Simulation summary

When alpha-GeTe (space group R3m) is calculated with DFT (PBE), the lattice parameter a is 4.227 Å, the lattice parameter c is 10.92 Å, the volumetric mass density is 5.905 g/cm^3 and the average nearest-neighbor distance is 2.851 Å. When it is measured, a = 4.163 Å (powder X-ray diffraction) and the density is 6.29 g/cm³ (rhombohedral, low-temperature, x-ray density).